Calculated properties

With HSE06@PBE, we obtain for AlGaIn₄N₆ (space group P3m1, No. 156) (uniaxial strain ε = +1% along [112̄0]) a calculated VBM–CBM gap of 1.32 eV.
With PBE+D3(BJ), we obtain for GaSe (space group P-6m2) a bulk modulus B of 31 GPa. Experiment gives it a bulk modulus of 35.5 GPa (synchrotron X-ray diffraction in a diamond anvil cell).
Calculations on W7Mo (space group P-4m2) (+1% uniaxial strain along [110]) with r2SCAN yield a mean strain normal to the load axis of -0.325 %.
With PBEsol, we obtain for AlAs₄Ga₃ (space group Amm2, No. 38) a volume of 23.0 A^3/atom.
Calculations on hcp Zn (space group P63/mmc) (-1% uniaxial strain along [0001]) with PBE yield a density of states within about 0.2 eV of the Fermi energy of 0.179 states/eV per atom and an average v_F of 14.62 10⁵ m/s.
Calculations on a 2D sheet of S₄SnTa (uniaxially strained in-plane by +1.5%, normal to a shortest lattice vector) with PBEsol yield an a-axis lattice constant of 3.489 Å, a lattice parameter b of 6.523 Å, a mean nearest-neighbour (NN) spacing of 2.483 Å, a thickness d from the bottommost to the topmost atom of 2.855 Å, a distance from sulfur to the closest atom in its first coordination shell of 2.456 Å and a longest S bond length in the first coordination shell of 2.654 Å.
Calculations on w-BN (space group P63mc) with LDA yield a Debye temperature derived from elastic moduli of 1953 K. As measured, it has a Debye temperature of 1460 K (w-BN (wurtzite)).
With PBEsol, we obtain for Co₃Ge₂ (space group P6̄m2, No. 187) (uniaxial strain ε = -1.5% along [0001]) a volume of 12.4 A^3/atom.
With PBE0@PBE, we obtain for a 2D sheet of BNO₂ (uniaxially strained in-plane by -0.5%, normal to a shortest lattice vector) (remark: doubtful) an ionization potential of 9.08 eV.
Calculations on CHfN₄Ti₄ (space group R3m, No. 160) (-2.25% biaxial strain parallel to (0001)) with PBEsol yield an a-axis lattice constant of 2.969 Å, a lattice constant c of 37.64 Å, a density of 7.592 g cm⁻³, a mean nearest-neighbour (NN) spacing of 2.113 Å, a distance from hafnium to the closest atom in its first coordination shell of 2.181 Å and a longest Hf bond length in the first coordination shell of 2.188 Å.
With PBE, we obtain for AgORb (space group I4/mmm, No. 139) (-1.5% biaxial strain parallel to (001)) (remark: doubtful) a hole eff. mass (directional harmonic avg.) of 3.500 m_e.
With PBE+D3(BJ), we obtain for AuGaS₂ (space group P6̄m2, No. 187) (using the AuGaSe₂ cell parameters) a density of states within about 0.4 eV of the Fermi energy of 0.609 states/eV per atom.
Calculations on C₂GePb₃ (space group P3m1, No. 156) (-0.75% biaxial strain parallel to (0001)) with PBE yield a volume of 23.4 A^3/atom.
With MACE-MPA-0 (machine-learned potential), we obtain for FeCoPt (space group I4mm) (remark: without LO-TO splitting) an ω_max(Γ) of 210 cm⁻¹.
Calculations on Cr₂HfN₃ (space group I4/mmm, No. 139) with PET-OMat-S (machine-learned potential) yield a bulk modulus B of 200 GPa.
With PBEsol, we obtain for Au₃Be₃HgMn (space group R3, No. 146) a volume of 14.0 A^3/atom.
With PET-OMat-S (machine-learned potential), we obtain for AlNi₂O₆Sb (space group R3, No. 146) (+1% biaxial strain parallel to (0001)) an E_strained − E_unstrained of 2.510 meV/atom and an avg. in-plane stress (+ = tension) of 3.822 GPa.
With PBEsol, we obtain for MoCrO6 (space group Amm2) (-0.75% biaxial strain in the (001) plane) a volume of 13.6 A^3/atom.
Calculations on Sn3Ge5 (space group Pm) with PET-OMat-S (machine-learned potential) yield an enthalpy of formation of 0.05 eV per atom.
With SCAN, we obtain for Ni2Ga3 (space group P-3m1) a volume of 13.4 A^3/atom. Experimentally, Ni2Ga3 (P-3m1) has a volume of 13.89 Å³/atom (diffraction).
Calculations on BaCaIrO₄ (space group I4mm, No. 107) with PBE (remark: doubtful: it includes the strain energy of another functional's geometry) yield an enthalpy of formation of -1.87 eV per atom.
With TPSS, we obtain for ScPb2BiO6 (space group Fm-3m) a calculated minimum direct band gap of 2.171 eV.
Calculations on Cl₃I₃Ti₂ (space group Pm, No. 6) (uniaxial strain ε = +2.25% along [010]) with vdW-DF-cx (remark: doubtful: the gap is so narrow that the bands may be crossed or inverted) yield a calculated minimum direct band gap of 0.104 eV.
Calculations on NiPtSi (space group F4̄3m, No. 216) (-3% biaxial strain parallel to (110)) with vdW-DF2 yield a calculated VBM–CBM gap of 0.00 eV. In experiments on unstrained NiPtSi (P-62m), the band gap is 0 eV (metallic, no gap).
Calculations on AuFeOS (space group R3m, No. 160) (-1.2% biaxial strain parallel to (0001)) with rev-vdW-DF2 yield a volume of 14.6 A^3/atom.
With PBE, we obtain for CNNbW (space group P4/mmm, No. 123) (using the TiNbCN cell parameters) (remark: doubtful) an average v_F of 6.216 10⁵ m/s.
With PET-OMAD-S (machine-learned potential), we obtain for GeS₃Sn₄Te₂ (space group R3m, No. 160) (+0.5% biaxial strain parallel to (0001)) a volume of 25.4 A^3/atom.
With vdW-DF-cx, we obtain for SrFe2P4O14 (space group P-1) (-1.5% biaxial strain in the (001) plane) (remark: not the ground state) a magnetic moment of 0.48 μB/atom.
With PBE, we obtain for SiSn (space group Pmma) a volume of 27.7 A^3/atom.
Calculations on fluorite-type GeO₂ with PBEsol yield a density of states within about 0.2 eV of the Fermi energy of 0.026 states/eV per atom and an energy per atom referenced to the Pccn structure of 446.4 meV/atom.
With PET-MAD-S 1.6 (machine-learned potential), we obtain for Si₄TiZr (space group C2/m, No. 12) (-1% biaxial strain parallel to (010)) an E_strained − E_unstrained of 2.101 meV/atom and an avg. in-plane stress (+ = tension) of -2.163 GPa.
Calculations on BiCuOSe (space group P4/nmm, No. 129) with PBE (remark: without LO-TO splitting) yield an ω_max(Γ) of 399 cm⁻¹.